Calculated properties

Q: What does optB88-vdW give for trigonal AgCuBr$_2$ (P3m1) (+1.5% biaxial strain in the (0001) plane)?
A: The directionally averaged hole effective mass (harmonic mean) is 0.707 m_e.

Q: What does MEAM (force field) give for MnFeCo6 (P4/mmm)?
A: The single-crystal elastic constant C44 is 103.1 GPa.

Task: estimate the DFT (PBE) result for monoclinic PdNi$_3$Si$_4$ (Pm).
Answer: average DOS within approximately ±0.2 eV of the Fermi level 0.282 states/eV per atom

Q: What does DFT-LDA give for a sheet of SnSe (tin selenide) (+2% biaxial strain in its plane) (remark: without LO-TO splitting)?
A: The ω$_{max}$(Γ) is 205 cm-1.

Task: estimate the mBJ result for trigonal InGaN$_2$ (P3m1).
Answer: calculated band-gap energy 1.44 eV
Measurements on In0.5Ga0.5N (alloy, wurtzite, P63mc) find a band gap of 1.75 eV (film, 295 K, optical absorption).

Q: What does DFT (PBEsol) give for hexagonal ScMn$_6$Sn$_3$Si$_3$ (P$\bar{6}$m2) (+2.4% biaxial strain in the (0001) plane)?
A: The atomic volume is 15.2 Å³ per atom.

Q: What does DFT (PBE) give for rhombohedral Zr$_5$Al$_2$C$_3$ (R$\bar{3}$m) (-1.6% uniaxial strain along [0001])?
A: The calculated band-gap energy is 0.00 eV.

Task: estimate the PET-OMAD-S (machine-learned potential) result for rhombohedral Sn$_2$GeSi (R3m).
Answer: single-crystal elastic constant C44 22.05 GPa, Hill-averaged Poisson ratio 0.295, Vickers hardness predicted by an empirical model 3.814 GPa, v$_L$ (polycrystal) 4.135 km s⁻¹, polycrystalline shear wave velocity 2.231 km s⁻¹ and θ$_D$ from the mean sound velocity 245.1 K

Q: What does DFT (PBEsol) give for monoclinic HfTi$_3$O$_8$ (P2/m) (-1% biaxial strain in the (001) plane) (remark: doubtful)?
A: The electron band mass is 0.84 m_e.

Task: estimate the r2SCAN+rVV10 result for hexagonal WMoS$_2$Te$_2$ (P$\bar{6}$m2) (remark: doubtful).
Answer: single-crystal elastic constant C44 17.16 GPa and Hill-averaged Poisson ratio 0.204

Task: estimate the r2SCAN meta-GGA result for monoclinic Sb$_4$SeS (Pc) (on the lattice of Bi4SeS).
Answer: average DOS within approximately ±0.4 eV of the Fermi level 0.466 states/eV per atom

Task: estimate the DFT (PBE) result for Au8In3Bi (P-6m2) (remark: doubtful).
Answer: average DOS within approximately ±0.4 eV of the Fermi level 0.344 states/eV per atom